Crystal & Symmetry & System & expt. & Method & Remark & Result \\
\hline
YZr$_{3}$ & Pm-3m & - & - & DFT (PBE) & - & mean carrier speed at the Fermi energy 3.532 10⁵ m/s; G$_{H}$ 27.65 GPa; E$_{VRH}$ 73.65 GPa; single-crystal elastic constant C11 91.53 GPa; single-crystal elastic constant C12 63.71 GPa; single-crystal elastic constant C44 43.68 GPa \\
2H-Ag & - & - & - & PW91 & doubtful & mean carrier speed at the Fermi energy 13.60 10⁵ m/s \\
IrAg3 & Pmm2 & on the lattice of CoAg3 & - & DFT (PBE) & doubtful & mean carrier speed at the Fermi energy 3.522 10⁵ m/s \\
CaHgSn$_{2}$ & P4/mmm & - & - & DFT (PBE) & doubtful & mean carrier speed at the Fermi energy 6.618 10⁵ m/s \\
TiVSi2 & Pmmm & - & - & RPBE & doubtful & mean carrier speed at the Fermi energy 3.659 10⁵ m/s \\
TiSe$_{2}$ & P-3m1 & on the lattice of SnSe2 & unstrained TiSe2 (P-3m1): C12 = 42 GPa; unstrained TiSe2 (trigonal, P-3m1): C11 = 120 GPa (single crystal, inelastic neutron scattering) & PBE+D3(BJ) & - & mean carrier speed at the Fermi energy 1.996 10⁵ m/s; G$_{H}$ 13.54 GPa; E$_{VRH}$ 26.69 GPa; single-crystal elastic constant C11 56.93 GPa; single-crystal elastic constant C12 0.13 GPa; single-crystal elastic constant C13 -2.90 GPa \\
CsCl-type InSe & Pm-3m & - & - & DFT (PBEsol) & - & mean carrier speed at the Fermi energy 8.019 10⁵ m/s; relative energy vs. the I4/mcm polymorph 197.2 meV per atom \\
TaNbC & P3m1 & +1.5% biaxial strain in the (11-20) plane & - & DFT (PBE) & doubtful & mean carrier speed at the Fermi energy 2.795 10⁵ m/s \\